Calculated properties

B5P3AsSb [R3m], Ge substituting for P (site 3 of 3), 1 in 12 by r2SCAN → substitution energy 1.55 eV
Mo1 Ru3 Ti4 [P4/mmm, tetragonal], Hf at the Ti position (Hf_Ti) (next to 8 Ru), 1 in 16 by PBEsol → density of states within about 0.4 eV of the Fermi level 0.574 states/eV per atom
Mo5 Ta4 Ti1 [P4/mmm, tetragonal], vanadium at the Ti position, 1 in 4 by r2SCAN → substitution energy -0.12 eV
S3 Sb6 Se2 Te4 [Cm, monoclinic] by r2SCAN+D3(BJ) → formation energy -0.21 eV per atom
Nb1 Rh2 Ru4 Ta1 [Pmm2, orthorhombic], neutral Ru vacancy (V_Ru) (site 4 of 4), 32-atom cell by r2SCAN → mean outward shift of the defect site's first shell of neighbours -0.010 Å, largest shift of a host atom 0.036 Å
(11-20) Br2 H1 K1 surface [P6_3/mmc, hexagonal], 7.7 Å film by HSE06 → ionization potential 6.98 eV
(001) Ca1 Ge2 Zn3 surface [C2/m, monoclinic], 13.5 Å film by r2SCAN → surface energy 0.66 J/m²
Mg1 Se1 Te5 Zn5 [P3m1, trigonal], neutral Mg interstitial (Mg_i), 36-atom cell, from the pure elements by PBEsol → formation energy 1.63 eV
(001) Ba2 Ni1 O4 surface [I4/mmm, tetragonal], 12.9 Å film by LDA (remark: doubtful: it includes the strain energy of another functional's geometry) → surface energy 0.40 J/m²
Ir2 Ta1 [P-1, triclinic] by LDA → density of states within about 0.4 eV of the Fermi level 0.628 states/eV per atom
Ge2 Ni4 Sc3 Si2 [Immm, orthorhombic], neutral Ge on the Si site (Ge_Si), 33-atom cell, from the pure elements by PET-OMat-S (machine-learned potential) → formation energy 0.44 eV
As2S3 [Pnma] by LC-ωPBE → calculated widest gap near the Fermi level 5.913 eV, calculated gap between filled and empty levels 5.913 eV [experimental value: As2S3 (amorphous): optical gap 2.36 eV (298 K, Tauc gap)]
(010) Bi1 Sb3 Te6 surface [P2_1/m, monoclinic], 6.4 Å film by PBEsol → electron affinity 4.25 eV
(11-20) Bi1 Br6 Cs1 Ge1 surface [P312, trigonal], 3.6 Å film by PBEsol → mean distance to the nearest neighbour 2.734 Å, distance between the film's outermost nuclei 3.930 Å, shortest distance between two atoms 2.456 Å
Pd3As [P1] by r2SCAN-L → density of states within about 0.4 eV of the Fermi level 0.439 states/eV per atom
Cs1 H1 P1 [P1, triclinic], Ba at the Cs position (Ba_Cs) (10-fold site), 1 in 12 by HSE06 → substitution energy 0.25 eV
Al2 Mo2 Ti1 [P4/mbm, tetragonal] by HSE06 (remark: doubtful: it includes the strain energy of another functional's geometry) → formation energy -0.30 eV per atom
S8 Sn1 Ta1 W2 [Imm2, orthorhombic] by HISS → density of states within about 0.4 eV of the Fermi level 0.157 states/eV per atom
beta-indium(II) selenide [P6_3/mmc, hexagonal], Zr at the In position (Zr_In), 1 in 16 by DD-RSH-CAM (remark: doubtful: the k-mesh, or the interpolation on it, may be too coarse) → calculated widest gap near the Fermi level 0.996 eV, net spin moment of the cell 0.500 μB, largest spin moment on one atom 0.214 μB [experimental value: InSe (P63/mmc): band gap 1.34 eV (as the energy of the lowest free exciton, at 17 K, by optical absorption, on a single crystal)]
F6 Na1 Rb2 Tl1 [Fm-3m, cubic], Sn at the Tl position (Sn_Tl), 1 in 4 by TM (remark: doubtful) → net spin moment of the cell 0.405 μB, largest spin moment on one atom 0.053 μB
(001) Ni2 Se1 Te2 surface [P-1, triclinic], 9.9 Å film by r2SCAN+rVV10 → work function 4.82 eV
barium boride (BaB6) [Pm-3m, cubic], (311) face, 6.4 Å film by PET-OMat-S (machine-learned potential) → surface energy 1.94 J/m²
Al1 Au1 Y1 [Pnma, orthorhombic], Ga at the Au position (Ga_Au), 1 in 8 by PBEsol → substitution energy 0.64 eV
Sc1 Te1 Zr1 [P4/nmm, tetragonal], W at the Sc position (W_Sc), 1 in 8 by LDA (remark: doubtful: it includes the strain energy of another functional's geometry) → substitution energy 3.80 eV